{"formula": "TaNbO₅", "sg": "Pmm2", "case": "uniaxial [001] strain of -2%", "xc": "PBE", "lattice constant a [Å]": 3.864, "lattice constant b [Å]": 13.13, "lattice constant c [Å]": 3.873, "density [g/cm³]": 5.984, "mean distance to the nearest neighbour [Å]": 1.906, "shortest distance from Ta to its first shell of neighbours [Å]": 1.899}
{"formula": "In₂GaAlO₆", "sg": "P6̄m2", "case": "uniaxial [0001] strain of +1.5%", "xc": "PBEsol", "lattice constant a [Å]": 3.279, "lattice constant c [Å]": 12.16, "density [g/cm³]": 6.193, "mean distance to the nearest neighbour [Å]": 1.973, "shortest distance from Al to its first shell of neighbours [Å]": 1.893, "longest distance from Al to its first shell of neighbours [Å]": 1.894}
{"formula": "Au₂NaClBr₂", "sg": "P3m1", "case": "at p = 0.5 GPa", "xc": "PBE", "lattice constant a [Å]": 4.199, "lattice constant c [Å]": 9.469, "density [g/cm³]": 7.032, "mean distance to the nearest neighbour [Å]": 2.812, "shortest distance from Au to its first shell of neighbours [Å]": 2.806, "longest distance from Au to its first shell of neighbours [Å]": 2.943}
{"formula": "Hf₃ZrO₈", "sg": "Cmmm", "xc": "PBEsol", "lattice constant a [Å]": 7.116, "lattice constant b [Å]": 10.06, "lattice constant c [Å]": 3.558, "density [g/cm³]": 9.837, "mean distance to the nearest neighbour [Å]": 2.174}
{"formula": "MgHgZnTe3", "sg": "P3m1", "case": "P3m1 order with 33% unlike pairs", "xc": "PBEsol", "lattice constant a [Å]": 4.487, "lattice constant c [Å]": 10.97, "density [g/cm³]": 5.844, "mean distance to the nearest neighbour [Å]": 2.709}
{"formula": "In3Ga2Sb5", "sg": "R3m", "case": "-0.75% biaxial strain in the (0001) plane", "xc": "PBEsol", "lattice constant a [Å]": 4.463, "lattice constant c [Å]": 55.44, "density [g/cm³]": 5.692, "mean distance to the nearest neighbour [Å]": 2.711, "shortest distance from In to its first shell of neighbours [Å]": 2.776, "longest distance from In to its first shell of neighbours [Å]": 2.819}
{"formula": "WMoTe₄", "sg": "P2₁/m", "case": "uniaxial [010] strain of -3.6%", "xc": "r²SCAN+D3(BJ)", "lattice constant a [Å]": 6.361, "lattice constant b [Å]": 3.373, "lattice constant c [Å]": 14.42, "density [g/cm³]": 8.507, "mean distance to the nearest neighbour [Å]": 2.727, "shortest distance from Mo to its first shell of neighbours [Å]": 2.684}
{"formula": "KNi3Sn3", "sg": "Pmmn", "xc": "PBE", "lattice constant a [Å]": 4.289, "lattice constant b [Å]": 7.430, "lattice constant c [Å]": 8.657}
{"formula": "HfCrFe2", "sg": "P4/mmm", "xc": "PBEsol", "lattice constant a [Å]": 2.800, "lattice constant c [Å]": 6.464, "density [g/cm³]": 11.21, "mean distance to the nearest neighbour [Å]": 2.469, "shortest distance from Hf to its first shell of neighbours [Å]": 2.763, "longest distance from Hf to its first shell of neighbours [Å]": 2.800}
{"formula": "FePt3", "sg": "P4/mmm", "case": "-0.8% uniaxial strain along [001]", "xc": "PBEsol", "lattice constant a [Å]": 3.878, "lattice constant c [Å]": 3.795, "density [g/cm³]": 18.66, "mean distance to the nearest neighbour [Å]": 2.713, "shortest distance from Pt to its first shell of neighbours [Å]": 2.713, "longest distance from Pt to its first shell of neighbours [Å]": 2.742, "lab value": "unstrained FePt3 (isoferroplatinum, Pm-3m): density 18.41 g/cm³ (calculated from X-ray cell)"}
{"formula": "CeZrNi₄", "sg": "F4̄3m", "case": "uniaxial [111] strain of +1%", "xc": "PBEsol", "lattice constant a [Å]": 6.988, "density [g/cm³]": 9.076, "mean distance to the nearest neighbour [Å]": 2.599, "shortest distance from Ce to its first shell of neighbours [Å]": 2.887, "longest distance from Ce to its first shell of neighbours [Å]": 3.041, "mean transverse strain [%]": -0.294}
{"formula": "NbTi₃O₈", "sg": "C2/m", "case": "(100) biaxial strain, ε = +2.4%", "xc": "r2SCAN", "lattice constant a [Å]": 9.051, "lattice constant b [Å]": 6.115, "lattice constant c [Å]": 4.776, "density [g/cm³]": 4.580, "mean distance to the nearest neighbour [Å]": 1.995, "shortest distance from Nb to its first shell of neighbours [Å]": 2.007}
{"formula": "MnNiP", "sg": "P6̄2m", "xc": "PBEsol", "lattice constant a [Å]": 5.781, "lattice constant c [Å]": 3.404, "density [g/cm³]": 7.311, "mean distance to the nearest neighbour [Å]": 2.233}
{"formula": "Sb₂S₃", "sg": "R3̄m", "case": "(0001) biaxial strain, ε = -1%", "xc": "PBE+D3(BJ)", "lattice constant a [Å]": 3.844, "density [g/cm³]": 4.811, "mean distance to the nearest neighbour [Å]": 2.698, "shortest distance from S to its first shell of neighbours [Å]": 2.656, "longest distance from S to its first shell of neighbours [Å]": 2.864, "lab value": "unstrained Sb2S3 (black, Pnma): density 4.6 g/cm³ (298 K)"}
{"formula": "SrCaF₄", "sg": "R3̄m", "xc": "PBEsol", "lattice constant a [Å]": 3.961, "lattice constant c [Å]": 19.32, "density [g/cm³]": 3.866, "mean distance to the nearest neighbour [Å]": 2.375, "shortest distance from Ca to its first shell of neighbours [Å]": 2.332, "longest distance from Ca to its first shell of neighbours [Å]": 2.400}
{"formula": "Sn₂GeC", "sg": "Pmm2", "xc": "PBEsol", "remark": "doubtful", "lattice constant a [Å]": 3.317, "lattice constant b [Å]": 4.248}
{"formula": "CaMgTa₂N₄", "sg": "I4̄m2", "case": "(001) biaxial strain, ε = -0.75%", "xc": "PBE", "lattice constant a [Å]": 4.409, "lattice constant c [Å]": 9.103, "density [g/cm³]": 9.054, "mean distance to the nearest neighbour [Å]": 2.199, "shortest distance from Mg to its first shell of neighbours [Å]": 2.206, "longest distance from Mg to its first shell of neighbours [Å]": 2.320}
{"formula": "Li₂Mn₃TeO₈", "sg": "P6₃mc", "xc": "PBE+U", "lattice constant a [Å]": 6.058, "lattice constant c [Å]": 9.887}
{"formula": "Sr₃V₂O₆", "sg": "C2/m", "xc": "PBE+U", "lattice constant a [Å]": 20.63, "lattice constant b [Å]": 3.901, "lattice constant c [Å]": 4.055, "β of the conventional cell [°]": 101.1}
{"formula": "VNbO₄", "sg": "Cmmm", "case": "uniaxial [100] strain of -3%", "xc": "PBEsol", "lattice constant a [Å]": 6.372, "lattice constant b [Å]": 6.624, "lattice constant c [Å]": 3.016, "density [g/cm³]": 5.423, "mean distance to the nearest neighbour [Å]": 1.959, "shortest distance from Nb to its first shell of neighbours [Å]": 1.956}
{"formula": "WAs₂", "sg": "C2/m", "case": "(010) biaxial strain, ε = -1.6%", "xc": "PBE", "lattice constant a [Å]": 9.020, "lattice constant b [Å]": 3.396, "lattice constant c [Å]": 7.619, "density [g/cm³]": 10.88, "mean distance to the nearest neighbour [Å]": 2.543, "shortest distance from As to its first shell of neighbours [Å]": 2.431, "lab value": "WAs2 (C2/m): a = 9.079, b = 3.318, c = 7.692 Å (on the paper's own axes)"}
{"formula": "Ag₂Cu₃NiSi₂", "sg": "R3m", "case": "at p = 3 GPa", "xc": "PBE", "lattice constant a [Å]": 4.219, "lattice constant c [Å]": 20.67, "density [g/cm³]": 8.149, "mean distance to the nearest neighbour [Å]": 2.482, "mean distance from the Si site to its first shell of neighbours [Å]": 2.659}
{"formula": "Sn₂Ge₃SiN₈", "sg": "Cm", "case": "uniaxial [001] strain of -2.4%", "xc": "PBEsol", "lattice constant a [Å]": 10.30, "lattice constant b [Å]": 5.935, "lattice constant c [Å]": 5.857, "density [g/cm³]": 6.650, "mean distance to the nearest neighbour [Å]": 1.936, "shortest distance from N to its first shell of neighbours [Å]": 1.880}
{"formula": "Cd₃ZnTe₂Se₂", "sg": "Amm2", "xc": "r2SCAN", "lattice constant a [Å]": 4.395, "lattice constant b [Å]": 8.865, "lattice constant c [Å]": 12.45, "density [g/cm³]": 5.587, "mean distance to the nearest neighbour [Å]": 2.630, "shortest distance from Cd to its first shell of neighbours [Å]": 2.648}